MgCd3Zn2Te3Se3 (Cm) by r2SCANh (remark: doubtful: it includes the strain energy of another functional's geometry) -> energy of mixing from MgCd3Zn2Se6 and MgCd3Zn2Te6 in the Cm structure 15.55 meV/atom
Sc4Ge3 (I-43d), germanium-site indium, 1 in every 12 substituted by LAK (remark: doubtful: the average over energy may be far from the value at the Fermi level itself, and can even change the other way) -> density of states within about 0.4 eV of the Fermi level 0.350 states/eV per atom
L12 Fe3Ga (Pm-3m), gallium-site tin, 1 in every 8 substituted by GGA-PBEsol -> density of states within about 0.4 eV of the Fermi level 0.646 states/eV per atom, spin polarisation near the Fermi level -23.26 %, net spin moment of the cell 55.01 μB, largest spin moment on one atom 2.364 μB
MoIr8, (100) film, about 8 Å thick ({110} on the underlying cubic axes), with Co for the outermost Ir by r²SCAN -> net magnetic moment 0.75 μB/atom
karrooite (MgTi2O5) (Cmcm), titanium-site cobalt, 1 in every 12 substituted by r²SCAN -> substitution energy 8.17 eV
AsO2 (Pnma) by HSE06+D3 -> volume 14.0 Å³/atom; vs observed: volume = 13.63 Å³/atom (diffraction)
TiCo2Al2 (R3m) by HSE -> net magnetic moment 0.82 μB/atom
PdAuSn(1 1 0) slab (I4mm), thickness t = 10.0 Å by HSE (remark: doubtful: it includes the strain energy of another functional's geometry) -> surface energy 0.50 J/m2